DFT results

According to DD-RSH-CAM, In3AlP3As (space group #38) ((010) in-plane biaxial strain of +2.4%) has a computed smallest direct gap of 1.278 eV.
According to LDA, CsIO3 (space group #31) has a computed smallest direct gap of 2.580 eV. Experiment gives CsIO3 (R3m) a band gap of 4.2 eV (powder).
According to GW (G0W0 from r2SCAN), InGa5ScN7 (space group R3m) has a computed smallest direct gap of 2.000 eV.
According to HSE12s, the strontium calcium chloride Sr3CaCl8 (space group #139) has a computed smallest direct gap of 6.617 eV, a shear modulus (Hill average) of 13.87 GPa, a Young's modulus (Hill average) of 37.10 GPa, an elastic constant C11 of 77.02 GPa, an elastic constant C12 of 18.50 GPa and an elastic constant C13 of 18.42 GPa.
At the r2SCAN level, InGa3P3As (space group #38) (under uniaxial strain of +1% in the [001] direction, other dimensions fixed) shows a computed smallest direct gap of 1.241 eV.
According to HSE06, BaMo2O4 (space group Imma) has a computed smallest direct gap of 2.650 eV and a largest spin moment on one atom of 1.904 μB.
According to HSE06, the lithium arsenide Li3As (space group #223) has a computed smallest direct gap of 1.528 eV.
According to r2SCAN+rVV10, WO2Cl2 (space group #26) ((100) in-plane biaxial strain of -1%) has a computed smallest direct gap of 2.341 eV. In experiments on unstrained WO2Cl2 (Cc), the band gap is 2.8 eV (UV-vis diffuse reflectance).
According to r2SCAN, Ga6AlAsSb6 (space group Imm2) (+1% uniaxial strain along [100]) has a computed smallest direct gap of 0.616 eV.
According to HSE06, LiZrPtIn intermetallic (space group #216) ((001) in-plane biaxial strain of +1%) has a computed smallest direct gap of 2.037 eV.
According to HISS, SiO2 (space group #14) (under biaxial strain of -2.4% in the (001) plane, other dimensions fixed) has a computed smallest direct gap of 8.716 eV. Experimentally, unstrained SiO2 (P42/mnm) has an optical gap of 8.75 eV (single crystal, 290 K, optical absorption threshold).
According to r2SCAN0, the thallium tin bromide TlSnBr3 (space group #148) (in the TlSnCl3 lattice) has a computed smallest direct gap of 4.163 eV.
At the HSE06 level, Sr3VPO8 (space group #160) (under an applied pressure of 2.5 GPa) shows a computed smallest direct gap of 5.758 eV.
At the HSE06 level, the hafnium tin oxide HfSnO4 (space group #15) ((100) in-plane biaxial strain of -0.75%) shows a computed smallest direct gap of 5.158 eV.
According to LDA (VWN), Cs2SrMgBi2 intermetallic (space group #115) has a computed smallest direct gap of 0.538 eV.
According to HSE06, the lead oxide PbO2 (space group #87) has a computed smallest direct gap of 1.625 eV.